First-principles data

Cs2SmReN4 in Pc
functional: r2SCAN meta-GGA
formation energy: -0.79 eV/atom

MoB2 in R-3m
functional: GGA-PBEsol
formation energy: -0.44 eV/atom
experiment: MoB2 (hexagonal, P6/mmm): formation enthalpy = -96.3 kJ/mol (298 K)

ScHf2Ir2PtSnBiTe in Imm2
functional: r2SCAN meta-GGA
formation energy: -0.93 eV/atom

Hf2OS3 in Pnma
functional: r²SCAN+rVV10
formation energy: -2.26 eV/atom

Li5Nb5WO18 in P1
functional: HSE06 hybrid DFT
formation energy: -2.55 eV/atom

ScHf3N4 in R-3m
functional: DFT-LDA
formation energy: -2.20 eV/atom

ScWB3 in Cmcm
functional: r2SCAN meta-GGA
formation energy: -0.73 eV/atom

LuTaP2 in P63/mmc
functional: r2SCAN meta-GGA
formation energy: -1.20 eV/atom

Ba4ScCrMo2O12 in R-3m
functional: r2SCAN meta-GGA
formation energy: -2.92 eV/atom

Sn4W7S14Cl8 in P3
functional: r²SCAN+rVV10
formation energy: -0.98 eV/atom

Cu2MgO4 in I41/a
functional: r²SCAN+U
formation energy: -1.26 eV/atom

TlPbTa3O7(TeO3)F2 in P212121
functional: r2SCAN meta-GGA
formation energy: -2.49 eV/atom

Cs4NiPdSbP3 in Imm2
functional: r2SCAN meta-GGA
formation energy: -0.60 eV/atom

Pr4Zn3Si5 in P-6m2
functional: r2SCAN meta-GGA
formation energy: -0.75 eV/atom

BaGe2P2 in P42mc
functional: r2SCAN meta-GGA
formation energy: -0.63 eV/atom

MnFeCo6 in P4/mmm
functional: r2SCAN meta-GGA
formation energy: -0.09 eV/atom

MgZn2P2 in P-3m1
functional: r²SCAN+rVV10
formation energy: -0.48 eV/atom

Na2Al2GeSb in P4mm
functional: vdW-DF3-opt2
formation energy: -0.19 eV/atom

ZrPd2 in I4/mmm
functional: r2SCAN meta-GGA
formation energy: -0.79 eV/atom

MnGa2Al2 in Pn-3m
functional: r2SCAN meta-GGA
formation energy: -0.09 eV/atom

Zn3BeS4 in I-42m
functional: r2SCAN meta-GGA
formation energy: -1.03 eV/atom

La7Pt3 in P63mc
functional: r2SCAN meta-GGA
formation energy: -0.84 eV/atom

Mg2BC in P63/mmc
functional: r2SCAN meta-GGA
formation energy: 0.07 eV/atom

Ta8WRe3Au12 in Pm
functional: r2SCAN meta-GGA
formation energy: -0.15 eV/atom

Cu3Sn2Si3P6 in I-43m
functional: r2SCAN meta-GGA
formation energy: -0.14 eV/atom

BiScO3 in R-3
functional: vdW-DF-cx
formation energy: -2.43 eV/atom

Tl2La4Ag4Te9 in C2/m
functional: r2SCAN meta-GGA
formation energy: -1.11 eV/atom

Mg3Ga2P4 in Pbam
functional: r2SCAN meta-GGA
formation energy: -0.50 eV/atom

GeP2 in P-3m1
functional: optB86b-vdW
formation energy: 0.13 eV/atom

tetragonal rutile SnO2
functional: r²SCAN+rVV10
formation energy: -1.95 eV/atom
experiment: formation enthalpy = -576.9 kJ/mol, or -1.993 eV/atom (rutile)

Cs4Pb3Sn in P-43n
functional: r²SCANh
formation energy: -0.42 eV/atom

W5Mo4Re3C12 in P-6
functional: r2SCAN meta-GGA
formation energy: -0.13 eV/atom